Calculated properties

We ran HSE06+D3 on B2Cl3I3 (Pm) (at 1.5 GPa) and found that its lowest optical phonon at the zone centre (negative if imaginary) is 26.49 cm⁻¹.
We ran DD-r2SCANH on LuO2 (C2/m) and found that its computed smallest direct gap is 7.140 eV.
When ordered Si₀.₅Ge₀.₂₅Sn₀.₂₅ (Cm, #8) is calculated with rMS-RPBEl, the density of states within about 0.2 eV of the Fermi level is 0.337 states/eV per atom and the mean Fermi velocity is 9.075 10⁵ m/s.
When PbZn₃SSe₃ (P3m1, #156) is calculated with MN15-L, the hole mass (harmonic mean over directions) is 0.471 m_e.
We ran LDA on Ti₃S₂Te₄ (P3m1, #156) (pressurized to 4 GPa) and found that its density of states within about 0.2 eV of the Fermi level is 0.453 states/eV per atom.
When CuCl₃ (C2/m, #12) is calculated with TASK (remark: not the ground state), the net magnetic moment is 0.5 μB per atom.
We ran r²SCAN on BaCaPt₂O₆ (Amm2, #38) and found that its lattice constant a is 7.649 Å, its lattice constant b is 3.211 Å, its lattice constant c is 10.26 Å, its density is 8.742 g/cm³ and its mean distance to the nearest neighbour is 2.123 Å.
We ran GGA-PBEsol on La₂PtSe (R3̄m, #166) and found that its lowest optical phonon at the zone centre (negative if imaginary) is 75.53 cm⁻¹.
When tin monophosphide (C2/m, #12) is calculated with r2SCAN+rVV10, the mean distance from P to its 3 nearest neighbours is 2.554 Å.
When AgCd₂AlTe₄ (I4̄2m, #121) (-1.5% (001) biaxial strain) is calculated with GGA-PBEsol (remark: without LO-TO splitting), the highest zone-center phonon frequency is 298 cm⁻¹.
We ran GGA-PBEsol on Ti₂ZrZn (P4mm, #99) and found that its resistivity at 300 K is 54 μΩ cm.
When PdAu2AgIn (P3m1) (on the lattice of CoAu2AgIn) is calculated with r²SCAN, the mean distance to the nearest neighbour is 2.703 Å and the mean distance from the Pd site to its 11 nearest neighbours is 2.850 Å.
When Nb₅W (Cmmm, #65) is calculated with LDA, the density of states within about 0.4 eV of the Fermi level is 1.230 states/eV per atom.
Measurements on GaS (3-layer polytype, R-3m) find a band gap of 2.55 eV (film, room-temperature photoluminescence). We ran N12-SX on gallium(II) sulfide (R3̄m, #166) and found that its computed smallest direct gap is 2.769 eV.
When hexagonal gallium(II) telluride (P6₃/mmc, #194) (uniaxial strain ε = +1.2% along [11̄00]) is calculated with rVV10, the density of states within about 0.2 eV of the Fermi level is 0.028 states/eV per atom, the energy relative to the unstrained cell is 0.813 meV/atom and the uniaxial stress, positive in tension is 0.687 GPa.
When FrK₄Br₅ (Immm, #71) ([010] axis strained by +3.6%, remaining dimensions unchanged) is calculated with HSEsol, the computed smallest direct gap is 5.113 eV.